Computed values

* tetragonal Ni2B (I4/mcm): r2SCAN shear modulus G 114 GPa, Young modulus 300 GPa
* ullmannite-type IrSbSe (P213): AMSET (on r2SCAN's bands) μe in the photovoltaic cell 58.0 cm2/V·s, hole mobility in the cell 190.5 cm2/V·s
* monoclinic Sn3S4 (C2/m): HSE06 theoretical band-gap energy 1.86 eV
* tetragonal Pr3Ta2N6 (I4/mmm): r2SCAN (remark: 4f moments left out) net magnetization 0.00 μB/atom
* tetragonal ordered Mg0.75Hg0.25Te (I-42m): r2SCAN shear modulus G 14 GPa, Young modulus 36 GPa
* orthorhombic Hf3Se4 (Cmmm): r2SCAN D_calc 9.33 g/cm³, energy above the lowest-energy combination of other phases 148 meV/atom, atomisation energy per atom 5.45 eV per atom, DOS at the Fermi level 0.46 per eV per atom
* orthorhombic Rb2Te2(0 1 0) surface (Pbam): r2SCAN+rVV10 ionization potential 3.02 eV
* ScSbTe3 (R3m): r2SCAN volume 32.2 Å³ per atom
* tetragonal MgTi2O4 (I41/a): r2SCAN+U net magnetization 0.00 μB/atom
* orthorhombic La3Ni4Si4 (Immm): r2SCAN volume 18.5 Å³ per atom
* monoclinic Ca2PdGa3 (Cm): r2SCAN D_calc 5.30 g/cm³, energy above the lowest-energy combination of other phases -8 meV/atom, atomisation energy per atom 3.50 eV per atom, DOS at the Fermi level 0.32 per eV per atom
* trigonal LaIr2O6 (P-31m): r2SCAN maximum local moment m_max 0.64 μB, saturation magnetization 0.00 T, lowest energy among non-FM spin configurations, referenced to FM -7 meV per magnetic atom
* orthorhombic TiGeSi (Fdd2): PBEsol bulk modulus 139 GPa
* orthorhombic V3BO6 (Pnma): r2SCAN+U shear modulus G 102 GPa, Young modulus 262 GPa
* La3Mg4Rh4 (Immm): r2SCAN bulk modulus 75 GPa
* trigonal Co8H (P-3m1): r2SCAN volume 9.7 Å³ per atom
* Fe(C4H8O2)Cl2·2H2O (P21/c), (011) surface: r2SCAN+rVV10 specific surface energy 0.20 J/m2
* tetragonal Li3Ni4SbO8 (I4/mmm): HSE06 maximum local moment m_max 1.68 μB, saturation magnetization 0.00 T, lowest energy among non-FM spin configurations, referenced to FM -111 meV per magnetic atom
* trigonal Y2NpS3 (P-3m1): r2SCAN volume 21.5 Å³ per atom
* B1 CaPo: r2SCAN+rVV10 D_calc 6.02 g/cm³, energy above the lowest-energy combination of other phases -429 meV/atom, atomisation energy per atom 3.96 eV per atom; vs expt.: density = 6.04 g/cm³ (halite type)
* orthorhombic BaRh5P3(0 0 1) surface (Cmcm): r2SCAN specific surface energy 1.31 J/m2
* pyrite-type NiS2: r2SCAN D_calc 4.42 g/cm³, atomisation energy per atom 3.95 eV per atom; vs expt.: density = 4.45 g/cm³ (vaesite, calculated from X-ray cell)
* Ruddlesden-Popper Sr2TiO4 (I4/mmm): HSE06 theoretical band-gap energy 3.57 eV; vs expt.: band gap = 3.5 eV (powder, UV-Vis against BaSO4)
* monoclinic TeCl(3 0 -1) surface (C2/m): r2SCAN+rVV10 specific surface energy 0.17 J/m2
* monoclinic ordered K0.2Na0.8Cl (C2/m): r2SCAN+rVV10 bulk modulus 27 GPa
* hexagonal HfMn2 (P63/mmc): PBEsol+DMFT at 600 K with a fixed double counting magnetic-ion character at the poorer band edge in DMFT, set to 0 if gapless or if a wide band determines the gap 0.00 %, average long-lived magnetic moment of the Mn atoms from DMFT 1.41 μB
* trigonal Zr9O2N4 (P-3c1): r2SCAN net magnetization 0.00 μB/atom
* trigonal GdZnGaGe2(10-12) surface (P3m1): PBEsol specific surface energy 0.87 J/m2
* monoclinic Ni5B2 (C2/c): r2SCAN+DMFT at 600 K with a fixed double counting magnetic-ion character at the poorer band edge in DMFT, set to 0 if gapless or if a wide band determines the gap 0.00 %
* MoCoSi (Pnma): r2SCAN shear modulus G 120 GPa, Young modulus 310 GPa
* orthorhombic Cr3Ir7 (Amm2): r2SCAN ΔHf -0.19 eV per atom
* orthorhombic TeSeO4(1 1 -1) surface (Ima2): r2SCAN specific surface energy 0.37 J/m2